DFT results

We ran rev-vdW-DF2 on rhombohedral GeSb2SeTe3 (No. 160) and found that its average volume per atom is 29.7 Å³ per atom.
We ran PBE on the (010) surface of monoclinic ordered CdS0.75Se0.25 (No. 8) (8.5-Å-thick slab) and found that its IP is 6.03 eV.
When the (11-20) surface of trigonal Al2InN2P (No. 156) (6.9-Å-thick slab) is calculated with PET-MAD-S 1.6 (machine-learned potential), the surface energy is 0.90 J/m².
We ran PBEsol on trigonal MgO3Zn2 (No. 157) and found that its average volume per atom is 11.9 Å³ per atom.
We ran PBE on the neutral Si vacancy (V_Si) (site 1 of 4) in monoclinic CGe11Si4 (No. 6) (32-atom supercell, referenced to the pure elements) and found that its defect formation energy is 1.99 eV.
When a free-standing 2D crystal of trigonal ordered In0.5Ga0.5S0.5Se0.5 (No. 164) (2L) is calculated with PBE+D3(BJ), the cleavage energy is 0.33 J/m².
When a free-standing 2D crystal of tetragonal BrFe2P (No. 99) (4L) is calculated with rev-vdW-DF2, the cleavage energy is 0.54 J/m².
When the (001) surface of rock-salt NSc (11.3-Å-thick slab) is calculated with PBE, the IP is 3.56 eV.
We ran MACE-MPA-0 (machine-learned potential) on the neutral Te vacancy (V_Te) (site 4 of 4) in a sheet of ordered BiSbSe0.5S0.5Te2 (20-atom supercell, referenced to the pure elements) and found that its defect formation energy is 1.02 eV.
When the (0001) surface of hexagonal MoSi2 (8.8-Å-thick slab) is calculated with vdW-DF-C09 (remark: doubtful: it includes the strain energy of another functional's geometry), the surface energy is 2.56 J/m².
When the (100) surface of tetragonal ordered Ge0.5SiSn0.5C (No. 119) (7.0-Å-thick slab) is calculated with PBE, the surface energy is 1.17 J/m².
We ran PBE on a neutral Cu-on-Li antisite (Cu_Li) in tetragonal Cu2LiP2 (No. 139) (periodic cell with 25 atoms) and found that its avg. 1NN radial relaxation around the defect (+ outward, − inward) is 0.014 Å and its largest displacement magnitude among host-lattice atoms is 0.341 Å.
When tetragonal BaMn2P2 (No. 139) is calculated with PBEsol, the a is 3.764 Å, the c-axis length is 12.64 Å, the density is 5.734 g/cm^3, the mean nearest-neighbour (NN) spacing is 2.455 Å and the shortest interatomic contact is 2.246 Å.
We ran LDA on the (11-20) surface of trigonal C2HfSi (No. 156) (8.3-Å-thick slab) and found that its IP is 4.12 eV.
When monoclinic ordered Hf0.25Zr0.25Ti0.5Ge0.5Si1.5 (No. 5) is calculated with PET-OMat-S (machine-learned potential), the average volume per atom is 15.9 Å³ per atom.
We ran PBE on Bi incorporated on the Ge sublattice (Bi_Ge) in rhombohedral As2BeGe (No. 160) (1-in-7 replacement) and found that its a is 3.901 Å, its c-axis length is 19.12 Å, its ⟨dNN⟩ (dopant site, 4-fold coordination) is 2.763 Å and its volume change per atom is 2.878 %.
When the (110) surface of tetragonal Co3Fe (No. 123) (5.3-Å-thick slab) is calculated with PBE, the mean nearest-neighbour (NN) spacing is 2.468 Å, the slab thickness d between the centres of the outermost atoms is 3.574 Å and the shortest interatomic contact is 2.446 Å.
When the (11-20) surface of trigonal Al2AsGaP2 (No. 156) (3.9-Å-thick slab) is calculated with r2SCAN (remark: doubtful: it includes the strain energy of another functional's geometry), the surface energy is 0.72 J/m².
When a (11-20) slab of Al2Si2Sr (thickness ≈ 8 Å, indices referred to the ordered cell) is calculated with PBEsol, the EA is 3.30 eV.
We ran PBE on the (001) surface of rutile HfO2 (6.4-Å-thick slab) and found that its EA is 2.16 eV. In experiments on HfO2 (phase not stated), the electron affinity is 2.7 eV.
When the (100) surface of tetragonal Cs2I6Pd (No. 139) (9.2-Å-thick slab) is calculated with HSE06@PBE, the calculated VBM–CBM gap is 1.77 eV.
We ran PBEsol on cubic As3Ge (No. 229) and found that its Hill-averaged shear modulus GH is 55.10 GPa and its Hill-averaged Young's modulus is 136.4 GPa.
We ran PBE on the (100) surface of orthorhombic ordered AlSe0.5S0.5 (No. 31) (7.5-Å-thick slab) and found that its calculated VBM–CBM gap is 1.52 eV.
When the (11-20) surface of Cd2SeTe (P3m1) (11.3 Å film) is calculated with PBEsol, the EA is 4.31 eV.
We ran PET-OMAD-S (machine-learned potential) on monoclinic ordered Cs2Sn0.5Ge0.5I0.5Cl5.5 (No. 8) and found that its polycrystalline shear wave velocity is 1.301 km/s and its θD from the mean sound velocity is 136.3 K.
When rhombohedral AgAlTe2 (No. 166) is calculated with r2SCAN, the average DOS within approximately ±0.4 eV of the Fermi level is 0.255 states/eV per atom.
We ran SevenNet-0 (machine-learned potential) on rock-salt CTa (No. 225) and found that its enthalpy of formation is -0.64 eV atom⁻¹. Measurements on it find a formation enthalpy of -144.1 kJ/mol, or -0.7467 eV/atom (compiled thermochemical value).
When the (10-10) surface of δ′-NNb (No. 194) (7.7-Å-thick slab) is calculated with r2SCAN, the E_vac − EF is 3.62 eV. When NNb (phase not stated) is measured, the work function is 3.92 eV.
We ran TPSS on Sb substituting for Se (site 2 of 4) in Cd3Hg3S2Se4 (P3m1) (25% Sb) (remark: doubtful) and found that its total magnetization of the cell is 0.111 μB and its max. atomic spin moment ms is 0.035 μB.
When the (10-10) surface of trigonal Al3Ni2Ti (No. 164) (4.8-Å-thick slab) is calculated with MEAM (force field), the surface energy is 1.40 J/m².
We ran PBE on the (10-10) surface of rhombohedral COTi2 (No. 166) (3.5-Å-thick slab) and found that its E_vac − EF is 2.65 eV.
When the (110) surface of TeZn (8.7-Å-thick slab) is calculated with HSEsol, the EA is 3.30 eV. In experiments on TeZn (F-43m), the electron affinity is 3.53 eV.